Calculated properties

r2SCAN+rVV10 gives LaSnBi [Cmcm, No. 63] a magnetization M of 0.00 μB/atom. r2SCAN+rVV10 predicts that LaYSc₂Te₆ [P2₁/m, No. 11] has a magnetization M of 0.00 μB/atom. In the lab, VP0.5O2.5 (alloy, C2/c) shows a saturation moment per atom of 0.0675 μB (2 K, magnetisation). r2SCAN gives V2O(PO4) [I41/amd] a magnetization M of 0.62 μB/atom. HSE06+D3 gives NaInS₂ [R-3m, No. 166] a magnetization M of 0.00 μB/atom. r2SCAN predicts that CuNbTe₂ [P2₁/m, No. 11] has a magnetization M of 0.00 μB/atom. r2SCAN predicts that NaTa₃O₈ [P2₁/m, No. 11] has a magnetization M of 0.00 μB/atom. r2SCAN predicts that La2Si3O9 [P63/m] has a magnetization M of 0.00 μB/atom. r2SCAN gives Y15C19 [P4/mnc] a magnetization M of 0.00 μB/atom. r2SCAN predicts that CeMnSi [P4/nmm, No. 129] has a magnetization M of 0.00 μB/atom. r2SCAN gives ReTeSe [F-43m, No. 216] a magnetization M of 0.00 μB/atom. r2SCAN+rVV10 predicts that BaSnSb₂ [P2₁/m, No. 11] has a magnetization M of 0.00 μB/atom. r2SCAN gives MnVO₄ [Cmcm, No. 63] a magnetization M of 0.00 μB/atom. r2SCAN gives Sc₃SiSe₂ [Immm, No. 71] a magnetization M of 0.00 μB/atom. r2SCAN gives Sc₃GaO₆ [P1, No. 1] a magnetization M of 0.00 μB/atom. r2SCAN gives Y₂PSe [I4₁/amd, No. 141] a magnetization M of 0.00 μB/atom. r2SCAN+rVV10 predicts that AgCuIn2Te2Se2 [C2] has a magnetization M of 0.00 μB/atom. r2SCAN+U predicts that Nd₈BiCr₇O₂₄ [P-1, No. 2] (remark: 4f moments left out) has a magnetization M of 0.07 μB/atom. r2SCAN+rVV10 gives AuO [C2/m] a magnetization M of 0.00 μB/atom. r2SCAN gives PmIr₂P₂ [P4/nmm, No. 129] (remark: 4f moments left out) a magnetization M of 0.00 μB/atom. r2SCAN gives RhNb₁₅N₁₆ [Fmm2, No. 42] (remark: the magnetic order is undecided) a magnetization M of 0.03 μB/atom. HSE06 gives Ca2CrWO6 [P21/c] (remark: the magnetic order is undecided) a magnetization M of 0.20 μB/atom. r2SCAN+rVV10 predicts that Rb₂Se₂S [Cmc2₁, No. 36] has a magnetization M of 0.00 μB/atom. HSE06 gives Ag₂HgSiSeS₃ [Cm, No. 8] a magnetization M of 0.00 μB/atom. r2SCAN+rVV10 gives MgZrCl₆ [P-31c, No. 163] a magnetization M of 0.00 μB/atom.